Simulation summary

We ran r²SCAN on intermetallic Zr2Co3CuSn2 (P-4m2) and found that its average volume per atom is 15.6 Å3/atom. We ran r²SCAN on CdF2 (cadmium fluoride) (P4_2/mnm) and found that its average volume per atom is 15.3 Å3/atom. Experiment gives CdF2 (Fm-3m) a volume of 13.03 Å³/atom (diffraction). When potassium sodium tungsten oxide (K2Na2WO5) (C2/m) is calculated with r2SCAN+rVV10, the average volume per atom is 15.8 Å3/atom. When LuPb2SbO6 (C2) is calculated with r2SCAN+rVV10, the average volume per atom is 14.0 Å3/atom.